Calculated properties

Calculations on orthorhombic MgScNO (Pmma) with DFT (LDA) (remark: doubtful: it includes the strain energy of another functional's geometry) yield an energy of formation of -2.5 eV per atom.
Calculations on tetragonal Ti2PdCu (P4/mmm) (in the unit cell of Sc2PdCu) with DFT-PBEsol yield a net moment of 0.3 μB per atom.
Calculations on orthorhombic InVO4 with HSE06+BSE yield a binding energy of the lowest direct exciton of 1.092 eV, an energy of the lowest bright exciton of 3.760 eV and a refractive index at 589 nm with excitons of 2.089.
With PET-MAD-S 1.6 (machine-learned potential), we obtain for cubic Cu3Sn (Pm-3m) (remark: without LO-TO splitting) a top optical phonon of 198 cm⁻¹.
Calculations on tetragonal LaTeF (P4/nmm) with DFT (LDA) yield a lowest optical phonon at the zone centre (negative if imaginary) of 76.17 cm⁻¹.
With DFT (LDA), we obtain for LaHgSbO (P4/nmm) (remark: doubtful: it includes the strain energy of another functional's geometry) an energy of formation of -1.8 eV per atom.
Calculations on SrCa4CdSe6 (C2/m) (-3.6% biaxial strain in the (010) plane) with PET-OMat-S (machine-learned potential) yield a volume of 26 Å³ per atom.
Calculations on trigonal ordered Sn0.25Si0.25Ge0.5 (P3m1) (+4.5% strain along [1-100], no Poisson relaxation) with DFT-r2SCAN yield an energy relative to the unstrained cell of 18.95 meV/atom and a uniaxial stress, positive in tension of 5.170 GPa.
With OFR2, we obtain for hexagonal Ti2Se (P63/mmc) (-2.4% biaxial strain parallel to (0001)) a volume of 17 Å³ per atom. When unstrained Ti2Se (Pnnm) is measured, the volume is 16.46 Å³/atom (diffraction).
Calculations on TaMoAuPt (Pmmm) with PET-OMat-S (machine-learned potential) yield an energy of formation of -0.2 eV per atom.
Calculations on tetragonal HfMgAl2 (P4/mmm) with DFT-PBEsol yield a density of states within about 0.2 eV of the Fermi level of 0.304 states/eV per atom, a mean Fermi velocity of 7.110 10⁵ m/s, a shear modulus (Hill average) of 70.91 GPa, a Young's modulus (Hill average) of 169.8 GPa, an elastic constant C11 of 174.6 GPa and an elastic constant C12 of 44.21 GPa.
With MS-B86bl, we obtain for hcp Mg (P63/mmc) (uniaxial [11-20] strain of -1.2%) a computed band gap of 0.0 eV. In experiments on unstrained Mg (hex, P63/mmc), the band gap is 0 eV (a metal, no gap).
With MACE-MPA-0 (machine-learned potential), we obtain for trigonal BaSrCu2Si2 (P-3m1) an elastic constant C44 of 26.20 GPa, a Poisson's ratio (Hill average) of 0.261, a longitudinal speed of sound in a polycrystal of 4.143 km/s, a transverse speed of sound in a polycrystal of 2.357 km/s and an elastic Debye temperature of 270.2 K.
Calculations on rhombohedral MgCd3S2Se2 (R3m) (-1% biaxial strain parallel to (0001)) with DFT-HSE06 yield a lowest optical phonon at the zone centre (negative if imaginary) of 52.14 cm⁻¹.
With HISS, we obtain for trigonal In8N5P3 (P3m1) a volume of 18 Å³ per atom.
Calculations on monoclinic YSc3Al4Pb4 (Cm) with DFT-HSE06 yield a density of states within about 0.4 eV of the Fermi level of 0.357 states/eV per atom.
With vdW-DF-cx, we obtain for trigonal SrCa2F6 (P-31m) an elastic constant C33 of 55.77 GPa, an elastic constant C44 of 32.44 GPa, a Poisson's ratio (Hill average) of 0.329, a longitudinal speed of sound in a polycrystal of 5.404 km/s, a transverse speed of sound in a polycrystal of 2.726 km/s and an elastic Debye temperature of 356.9 K.
With rVV10, we obtain for CoI3 (R-3) (at 4.5 GPa) a volume of 28 Å³ per atom.
Calculations on tetragonal BeZn3S4 (I-42m) with DFT-HSE06 yield a volume of 18 Å³ per atom.
With DFT-PBEsol, we obtain for cubic NbVMo2 (Fm-3m) a bulk modulus of 236 GPa.
Calculations on Pt5In (C2/m) with DFT-PBEsol yield a density of states within about 0.4 eV of the Fermi level of 0.898 states/eV per atom.
With AM05, we obtain for tetragonal Mg2AgGaTe4 (I-42m) (uniaxial [001] strain of +3%) a lowest optical phonon at the zone centre (negative if imaginary) of 37.40 cm⁻¹.
Calculations on MgGe2S2Se (Immm) with DFT-PBEsol yield a mean electron mass of 0.17 electron masses.
Calculations on monoclinic Nb2O5 (C2/m) (uniaxial [100] strain of +1.6%) with SOGGA11 (remark: doubtful: it relaxed to a cell whose proportions differ from the given one's by over 8%) yield a volume of 19 Å³ per atom. In experiments on unstrained Nb2O5 (C2/m), the volume is 14.64 Å³/atom (diffraction).
Calculations on Mg2CdZnSe4 (P-4m2) (+1% biaxial strain in the (110) plane) with DFT-PBEsol yield a static permittivity of 9.
With TM, we obtain for orthorhombic WRuPtPd (Pmmm) an energy of formation of 0.0 eV per atom.
Calculations on tetragonal ordered MgS0.5Se0.5 (I-42d) with DFT (LDA) yield an energy of formation of -1.4 eV per atom.
With DFT-HSE06, we obtain for Ni2AuSn2 (P3m1) (at 6 GPa) (remark: without LO-TO splitting) a top optical phonon of 258 cm⁻¹.
Calculations on orthorhombic FeAu5 (Cmmm) with DFT-PBEsol (remark: without LO-TO splitting) yield a top optical phonon of 169 cm⁻¹.
Calculations on tetragonal HfZrGe2O8 (I-4m2) with r2SCAN+D3(BJ) yield a volume of 12 Å³ per atom.
With HISS, we obtain for tetragonal Li2RaPbSe4 (I-42m) a mean electron mass of 0.42 electron masses.
With DFT-HSE06, we obtain for cubic TaFeCoSi (F-43m) a volume of 12 Å³ per atom.